DFT results

1. sodium aluminum fluoride (Na2AlF5) in P4/mmm: WC (remark: doubtful) hole mass (harmonic mean over directions) 3.390 m_e
2. CdPbGeO4 in Pmc21, +0.8% isotropic strain within the (100) plane: r2SCAN volume 14 Å³ per atom
3. scandium gallium nitride (ScGa5N6) in P3m1: r2SCAN electron effective mass 0.21 electron masses
4. MgNb2O6 in Amm2, on the lattice of MgV2O6: r2SCAN+D3(BJ) calculated smallest direct gap 3.705 eV; vs experiment: unstrained MgNb2O6 (Pbcn): optical gap = 4.2 eV (single crystal, 15 K, optical absorption edge)
5. calcium cadmium aluminum oxide (CaCdAl8O14) in C2: PBEsol electron effective mass 0.43 electron masses
6. cubic ZnSe, under 0.5 GPa: PBEsol volume 22 Å³ per atom; vs experiment: ZnSe (F-43m) at ambient pressure: volume = 22.55 Å³/atom (diffraction)
7. PbHgSTe in Pmm2: Hartree-Fock+SOC calculated band gap 5.7 eV
8. ordered MgZn0.5Cd0.5PtO4 in Imm2, uniaxially strained by +1% along [010], zero transverse strain: PBEsol calculated band gap 0.9 eV